[PET-OMAD-S+D3(BJ) (machine-learned potential)] LaH2I in R-3m: mean atomic volume = 18.8 Å3/atom
[PET-MAD-S 1.6 (machine-learned potential)] InScSi2O7 in Imma: mean atomic volume = 9.3 Å3/atom
[DFT-PBEsol] CuAgAl2Te4 in P1: mean atomic volume = 28.5 Å3/atom
[hybrid DFT (HSE06)] Sr2SiGeH12 in R-3m, -1.2% biaxial strain in the (0001) plane: mean atomic volume = 9.9 Å3/atom
[PET-MAD-S 1.6 (machine-learned potential)] Nb2B3 in Cmcm: mean atomic volume = 10.2 Å3/atom
[DFT-PBEsol] In2Au5Co in Pmm2: mean atomic volume = 17.1 Å3/atom
[DFT (r2SCAN)] SnIr7 in Fm-3m, uniaxial strain ε = +2.4% along [110]: mean atomic volume = 15.0 Å3/atom
[SevenNet-0 (machine-learned potential)] Cu3Au2Ca2 in C2/m, uniaxial strain ε = -2.4% along [001]: mean atomic volume = 19.2 Å3/atom
[AM05] SnTiBa2O6 in Fm-3m, (001) biaxial strain, ε = -0.75%: mean atomic volume = 13.4 Å3/atom
[rVV10] Zr2WSe3Te3 in Cm, under 4 GPa pressure: mean atomic volume = 24.5 Å3/atom
[DFT-PBEsol] cubic VCaO3 in Pm-3m (remark: doubtful): mean atomic volume = 10.6 Å3/atom
[DFT (r2SCAN)] ordered Hg0.2Zn0.8S0.4Te0.6 in Cm: mean atomic volume = 25.9 Å3/atom
[PET-OMAD-S (machine-learned potential)] SbAlP2 in P-4m2, under 2 GPa pressure: mean atomic volume = 23.3 Å3/atom
[DFT-PBEsol] Al4Fe5V in P4/mmm: mean atomic volume = 11.4 Å3/atom
[DFT-PBEsol] alpha-Cu2BaSe2, (001) biaxial strain, ε = +1.5%: mean atomic volume = 21.2 Å3/atom [measured: unstrained Cu2BaSe2 (Pnma): volume = 21.78 Å³/atom (diffraction)]
[DFT (r2SCAN)] HgAg2GeSOTe2 in P1, (001) biaxial strain, ε = -0.5% (remark: doubtful: it relaxed to a cell whose proportions differ from the given one's by over 8%): mean atomic volume = 24.3 Å3/atom
[MACE-MPA-0+D3(BJ) (machine-learned potential)] C4F6 in R-3m (remark: doubtful: it relaxed to a cell whose proportions differ from the given one's by over 8%): mean atomic volume = 18.9 Å3/atom
[PET-OMat-S (machine-learned potential)] RhAuBaP2 in I-4m2: mean atomic volume = 21.7 Å3/atom
[PET-MAD-S 1.6+D3(BJ) (machine-learned potential)] SnZrS4 in P-4m2, uniaxial strain ε = -1% along [001]: mean atomic volume = 23.2 Å3/atom
[rVV10] C14H6Mn2O6 in P-1, under 6 GPa pressure: mean atomic volume = 9.4 Å3/atom [measured: C14H6Mn2O6 (P-1) at ambient pressure: volume = 12.14 Å³/atom (150 K, diffraction)]
[DFT (r2SCAN)] MoTi3Si4 in Pm, (001) biaxial strain, ε = -3%: mean atomic volume = 14.1 Å3/atom
[CHGNet 0.3.0 (machine-learned potential)] hexagonal tantalum disilicide, (0001) biaxial strain, ε = -1.5%: mean atomic volume = 14.4 Å3/atom [measured: unstrained TaSi2 (P6422): volume = 14.47 Å³/atom (diffraction)]
[DFT (r2SCAN)] Mg3Co2 in P-3m1 (remark: doubtful): mean atomic volume = 17.8 Å3/atom
[HSE06+D3] C22H24S2 in P-1, at 1 GPa: mean atomic volume = 8.7 Å3/atom [measured: C22H24S2 (P-1) at ambient pressure: volume = 9.79 Å³/atom (300 K, diffraction)]